LiPt2Al [P4/mmm, no. 123] by PBEsol → electrical resistivity due to phonon scattering at 300 K along the least resistive direction 3.52 uOhm cm, maximum-to-minimum directional resistivity ratio 1.43, resistivity of a square wire of width 8 nm at 300 K 11.0 uOhm cm
SrZnAl2Si [I4mm, no. 107] by PBEsol → electrical resistivity due to phonon scattering at 300 K along the least resistive direction 19.95 uOhm cm, maximum-to-minimum directional resistivity ratio 3.24, phonon-limited electrical resistivity at 77 K from the Ziman formula 3.47 uOhm cm, temperature coefficient of the phonon-limited resistivity at 300 K 0.38 % per K, Drude relaxation time at 300 K 12.7 fs, Drude plasma frequency ωp from PBEsol 3.85 eV
BiTe [Fm-3m, no. 225] by r2SCAN → ΔHf -0.06 eV/atom; vs experiment: BiTe (P-3m1): formation enthalpy = -34 kJ/mol (298 K, EMF of concentration cells)
MgZrIr2 [Fm-3m, no. 225] by phonons alone in r2SCAN, at 300 K → electronic mean free path ℓ at T = 300 K calculated with r²SCAN 117.5 nm
Li2HgSiTe4 [I-4] by r2SCAN+rVV10 → ΔHf -0.52 eV/atom
CaMg4Hg [Cmcm, no. 63] by r2SCAN → calculated band gap 0.00 eV
Li2Si4O9 [R-3, no. 148] by r2SCAN+rVV10 → cell volume per atom 13.7 Å3/atom
PdTe [R3m] by PBEsol → electrical resistivity due to phonon scattering at 300 K along the least resistive direction 17.39 uOhm cm, maximum-to-minimum directional resistivity ratio 3.74, phonon-limited electrical resistivity at 77 K from the Ziman formula 6.90 uOhm cm, temperature coefficient of the phonon-limited resistivity at 300 K 0.346 % per K, Drude relaxation time at 300 K 9.7 fs, Drude plasma frequency ωp from PBEsol 3.85 eV
Ba3PI3 [Pm-3m] by r2SCAN → high-frequency dielectric constant ε∞ (r2SCAN) 5.10
CuBr [Cmcm, no. 63] by r2SCAN+rVV10 → crystallographic density Dx 5.11 g/cc, decomposition energy (negative if stable) 71 meV/atom, E_coh per atom 3.09 eV/atom; vs experiment: CuBr (F-43m): cohesive energy = 132.8 kcal/mol; CuBr (sphalerite, F-43m): density = 5.06 g/cm³
Cu2ZnI6 [P2, no. 3] by r2SCAN+rVV10 → cell volume per atom 39.5 Å3/atom
WP2H [R-3m, no. 166] by HSE06 → calculated Eg (direct) 0.95 eV, calculated Eg^SOC 0.65 eV
Rb2CaBiI [P4/nmm, no. 129], temperature: 300, bands: hse06, carriers: electrons, doping: 19 by derived from HSE06 and from r2SCAN's bands fitted to HSE06's (with spin-orbit coupling) → calculated Eg^SOC 1.40 eV
PdTeBr [P4_2/mmc, no. 131] by r2SCAN+rVV10 → lowest of the three principal plasma energies 1.39 eV, total solar absorptance of a smooth, flat surface 48 %, localised surface plasmon Q factor (−ε1/ε2) for 633 nm light 0.00, reflectance at 633 nm 57 %, daylight transmittance at a film thickness of 10 nm 36 %, polarization-dependent reflectance difference (633 nm) 42 points
Tl8B2Se6BrCl [Amm2, no. 38] by DD-r2SCANH with spin-orbit coupling → calculated band gap 2.15 eV
Cs3LaOBr4 [Cmmm, no. 65] by r2SCAN → net magnetization 0.00 μ_B/atom
ZnGeSbP [Cc] by HSE06 → calculated Eg (direct) 1.35 eV, calculated Eg^SOC 1.11 eV
Au(NH3)Br [P2_1/m, no. 11] by r2SCAN+D4 (remark: without LO-TO splitting) → top zone-centre optical mode 3542 cm⁻¹
Na5Bi4Te [Pmmm, no. 47] by optB86b-vdW → crystallographic density Dx 5.90 g/cc, total DOS at the Fermi energy 0.399 per eV per atom
KAg2PS4 [I-42m] by a fit to the RPA's screening (on r2SCAN's bands) → screening parameter 1.27 Å⁻¹
BiCdSe2I [C2/m, no. 12] by r2SCAN+rVV10 → lowest optical phonon frequency at Γ 31 cm⁻¹, maximum zone-center phonon frequency with LO-TO splitting 198 cm⁻¹, average polar-mode frequency ⟨ω⟩ 50 cm⁻¹
SrAl2Se4 [Cccm, no. 66] by r2SCAN → electronic contribution to the dielectric constant 4.89, lowest optical phonon frequency at Γ 49 cm⁻¹, maximum zone-center phonon frequency with LO-TO splitting 436 cm⁻¹, Pekar factor 1/ε∞ − 1/ε_0 0.0912
Li8Pt4GaSb3 [P-43m] by r2SCAN, from the optical spectrum → free-carrier plasma frequency ωp 5.01 eV
NaCaI3 [R3c, no. 161], carriers: electrons by a calculation of masses (PBEsol's bands fitted to HSE06's, with spin-orbit coupling) → effective mass m* of electrons along the axis of smallest mass from the HSE06 hybrid functional 0.37 m_0, HSE06 conduction-band effective mass in the heavy-mass direction 0.40 m_0, HSE06 electron DOS mass 0.40 m_0, assured DOS mass md* for electrons from HSE06 0.30 m_0, electron complexity factor (HSE06) 1.1, assured electron complexity factor (HSE06) 1.0
KIO3 [P1, no. 1] by r2SCAN (remark: without LO-TO splitting) → top zone-centre optical mode 803 cm⁻¹
Tl3AsO4 [P-3, no. 147] by r2SCAN+rVV10 → crystallographic density Dx 7.81 g/cc, E_coh per atom 3.89 eV/atom
ordered GeI0.5Cl1.5 [Pm, no. 6], gap: HSE06, wavelength: 589, thickness: 500 by r2SCAN with independent particles and HSE06's gap, at long wavelengths → static refractive index in the independent-particle approximation 2.08, static birefringence Δn (IPA) 0.552
ScZrGe [P4/nmm, no. 129] by PBEsol → ΔHf -0.73 eV/atom
tetragonal SnF2 by HSE06 → calculated band gap 4.21 eV
BiI2Cl [Imm2, no. 44] by r2SCAN → net magnetization 0.00 μ_B/atom
Pb2SbTe [P4/mmm, no. 123] by r2SCAN → ΔHf -0.20 eV/atom
Zr3Ga5 [Cmcm, no. 63] by r2SCAN → calculated band gap 0.00 eV